First-principles data

HSE06@PBE predicts that 6H-silicon carbide in No. 186 (ε_biax = +2% in the (0001) plane, all other strains zero) has a calculated minimum direct band gap of 4.165 eV. Experiment gives unstrained SiC (3C, F-43m) a smallest direct gap of 6.0 eV (298 K). HSEsol predicts that Li2H6SeSO10 in No. 1 has a calculated minimum direct band gap of 6.062 eV. r2SCAN gives B3 titanium carbide a calculated minimum direct band gap of 0.688 eV. PBE predicts that Sn3SiO8 in No. 65 has a calculated minimum direct band gap of 1.303 eV. revPBE predicts that W2MoO9 in No. 65 (+1.6% isotropic strain within the (001) plane) has a calculated minimum direct band gap of 0.920 eV. r2SCAN gives SnSiO4 in No. 3 a calculated minimum direct band gap of 3.358 eV. HSE06@PBE predicts that Ge2N2O in No. 44 has a calculated minimum direct band gap of 4.178 eV. PBEsol predicts that Pb2ZrTiO6 (PZT 50/50) in No. 87 (ε_biax = +2% in the (110) plane, all other strains zero) has a calculated minimum direct band gap of 2.181 eV. PBE predicts that BiNbO4 (bismuth niobate) in No. 65 (lattice parameters set to BiVO4 values) has a calculated minimum direct band gap of 1.033 eV. Experimentally, BiNbO4 (P-1) has an optical gap of 3.36 eV (at an unstated temperature, by diffuse reflectance, on a polycrystal). HSE06@PBE predicts that Al7PAs6 in No. 44 (+1% isotropic strain within the (001) plane) has a calculated minimum direct band gap of 2.135 eV. PBE predicts that beta-GaAlO3 has a calculated minimum direct band gap of 3.289 eV. In experiments on GaAlO3 (alloy, R-3c), the band gap is 6.45 eV (film, XPS energy-loss onset). HSE06@PBE predicts that low kalsilite (KAlSiO4) (-2% isotropic strain within the (0001) plane) has a calculated minimum direct band gap of 6.577 eV.